Calculated properties

CoTi3 in P4/mmm | EAM (force field) (remark: without LO-TO splitting) | highest Γ-point phonon frequency 287 cm-1
AuCd-type MoPt | r2SCAN | formation enthalpy -0.35 eV atom⁻¹
alpha-titanium | EAM (force field) | volume per atom 17.9 Å3/atom; vs lab value: volume = 17.64 Å³/atom (diffraction)
TiNbCN in P4/mmm | PBE | volume per atom 10.5 Å3/atom
ordered Ga0.5Al0.5Sb in P-4m2, (001) in-plane biaxial strain of +2.25% | r2SCAN | calculated E_gap 0.56 eV
zinc-blende silicon carbide, (001) in-plane biaxial strain of -0.5% | PBEsol | mass density 3.224 g/cm^3 | mean NN distance 1.886 Å | shortest bond length from Si to its first coordination sphere 1.886 Å | maximum first-shell bond length around silicon 1.886 Å | lattice strain Δd/d_0 of the (001) planes 0.354 %; vs lab value: unstrained SiC (β, F-43m): density = 3.2 g/cm³ (powder)
PbSiGe2 in P-4m2 | PBEsol | average DOS within approximately ±0.2 eV of the Fermi level 0.099 states/eV per atom | modulus of rigidity (Hill average) 30.36 GPa | modulus of elasticity (Hill average) 77.16 GPa | C11 101.1 GPa | C12 27.14 GPa | C13 40.68 GPa
Ti3Sb in Pm-3n | MS2 | average DOS within approximately ±0.2 eV of the Fermi level 1.561 states/eV per atom